Simulation summary

CsRbKIrBr₆ (F-43m, #216) | DFT (r2SCAN) | average volume per atom 34.8 Å³/atom
InS (Pnnm, #58), -0.5% isotropic strain within the (001) plane | B1WC | computed E_gap 2.25 eV; vs observed: unstrained InS (orthorhombic, Pnnm): band gap = 2.11 eV (single crystal, 10 K, optical absorption)
NbRu2 (Immm) | RPA@PBEsol (remark: doubtful: it includes the strain energy of another functional's geometry) | E_form 0.01 eV atom⁻¹
AlPSnS (P3m1, #156) | vdW-DF3-opt1 | average volume per atom 24.2 Å³/atom
HfRuCoGa (F-43m) | DFT (PBEsol) | theoretical density 12.04 g/cm3 | average distance from each atom to its closest neighbor 2.634 angstrom | lattice parameter a 6.083 angstrom | average distance from the Ga site to its 8 nearest neighbors 2.634 angstrom
VNbMoP₃ (R3, #146) | DFT (PBEsol) | density of states N(E) averaged over approximately EF ± 0.2 eV 0.488 states/eV per atom | Hill-averaged shear modulus GH 129.5 GPa | E_Hill 321.1 GPa | C11 302.9 GPa | C12 106.5 GPa | C13 164.2 GPa
MoNi₂ (Fd-3m, #227) | hybrid DFT (HSE06) (remark: doubtful: a missing or small moment may come from starting with too little spin, or none) | incompressibility 266 GPa
TiAgIn (F-43m) | DFT (r2SCAN) | average volume per atom 20.8 Å³/atom
rocksalt TiC, +0.75% strain applied along the [001] axis | DFT (LDA) | density of states N(E) averaged over approximately EF ± 0.2 eV 0.145 states/eV per atom | E(ε) − E(0) 0.893 meV atom⁻¹ | applied uniaxial stress (σ > 0 for tension) 3.914 GPa
LiBaGaBi2 (I-4m2) | PBEsol+D3(BJ) (remark: doubtful: it includes the strain energy of another functional's geometry) | E_form -0.58 eV atom⁻¹
Zr₄CN₃ (Pm, #6) | DFT (PBEsol) | average volume per atom 13.6 Å³/atom
Hf₃Pd₃CuAu₂In₃ (Imm2, #44) | DFT (PBEsol) | E_form -0.54 eV atom⁻¹
ordered ZnSe₀.₈Te₀.₂ (R3m, #160) | PET-OMAD-S (machine-learned potential) | Hill-averaged shear modulus GH 26.13 GPa | E_Hill 68.21 GPa | C11 99.27 GPa | C12 40.62 GPa | C13 34.37 GPa | C33 108.2 GPa
PtPd₂Au (P4/mmm, #123) | EAM (force field) | Hill-averaged shear modulus GH 47.99 GPa | E_Hill 134.0 GPa | C11 259.9 GPa | C12 204.7 GPa | C13 191.3 GPa | C33 241.3 GPa
PdPtSn₂S₈ (P-1, #2), +1.2% isotropic strain within the (100) plane | rev-vdW-DF2 | average volume per atom 21.3 Å³/atom
ScInPbI₆ (P312, #149) | DFT (LDA) | C13 14.33 GPa | C33 23.23 GPa | C44 7.91 GPa | Poisson's ratio (Voigt–Reuss–Hill average) 0.374 | vL (polycrystal) 2.288 km/s | isotropic aggregate VS 1.026 km/s
CsRb2At3 (P-3m1), -0.5% biaxial strain in the (0001) plane | HSE06+BSE | refractive index n at 589 nm with electron-hole interaction 2.055
ordered Cd₀.₅Zn₀.₅Se₀.₅Te₀.₅ (P3m1, #156) | DFT (LDA) | average volume per atom 27.4 Å³/atom
Ba₂MnO₂Cl₂ (I4/mmm, #139) | DFT (r2SCAN) (remark: not the ground state) | largest local magnetic moment (spin contribution) 4.297 μB
Be4ZnSe5 (I-4m2) | DFT (PBEsol) | incompressibility 76 GPa
Sc₂ZnGeO₆ (R3, #146), sheared by +3.6% between the [11-20] and [1-100] axes | DFT (PBEsol) | computed min. direct gap 3.434 eV
ScIn2BN4 (C2/m) | DFT (r2SCAN) | average volume per atom 11.0 Å³/atom
CsTlCuAgBr₃Cl (P1, #1) | hybrid DFT (HSE06) | E_form -1.03 eV atom⁻¹
NbW₃ (P4₂/mmc, #131) | PET-MAD-S 1.6 (machine-learned potential) | incompressibility 213 GPa